{"formula": "TaAlCa₂O₆", "sg": "Fm3̄m", "xc": "DFT-PBEsol", "volume [Å³ per atom]": 11}
{"formula": "Sn₃AuBa", "sg": "I4mm", "xc": "DFT-HSE06", "volume [Å³ per atom]": 29, "experiment": "volume 27.75 Å³/atom (293 K, diffraction)"}
{"formula": "Sn₃SeS₅", "sg": "R3", "xc": "rVV10", "volume [Å³ per atom]": 24}
{"formula": "YIn2GaN4", "sg": "P-42m", "xc": "PET-OMat-S (machine-learned potential)", "volume [Å³ per atom]": 15}
{"formula": "SnGeS₄", "sg": "I4̄", "xc": "DFT-HSE06", "volume [Å³ per atom]": 27}
{"formula": "B₂AsP", "sg": "Pmc2₁", "xc": "GFN1-xTB (tight binding)", "volume [Å³ per atom]": 13}
{"formula": "KCsSeS", "sg": "P3m1", "xc": "DFT-r2SCAN", "volume [Å³ per atom]": 38}
{"formula": "AlAg₅", "sg": "P4/mmm", "case": "uniaxially strained by -0.75% along [100]", "xc": "EAM (force field)", "volume [Å³ per atom]": 17}